DFT results

- Li2SiO3 in Cmc21: r2SCAN density 2.55 g/cm^3, formation energy ΔE_cp relative to the most competing phases -42 meV atom⁻¹, E_coh per atom 5.46 eV per atom [observed: density 2.52 g/cm³]
- Ba2H3IO6 in P31m, #157: r2SCAN+rVV10 net magnetization 0.00 μ_B/atom
- KLaO2 in R-3m: r2SCAN average volume per atom 18.6 Å³/atom [observed: volume 18.49 Å³/atom (diffraction)]
- CaC2-type LuC2 in I4/mmm: r2SCAN average volume per atom 12.7 Å³/atom
- ZnAl2 intermetallic in Pnma, #62: r2SCAN formation energy per atom 0.04 eV per atom
- ZrCu2Be3 intermetallic in P6/mmm, #191: r2SCAN formation energy per atom -0.25 eV per atom
- BrCs2F2H in C2/m, #12: HSE06 calculated E_g^dir 5.82 eV
- Lu2NiPd intermetallic in P4/mmm, #123: r2SCAN density 11.41 g/cm^3, E_coh per atom 5.03 eV per atom, D(E_F) 0.564 per eV per atom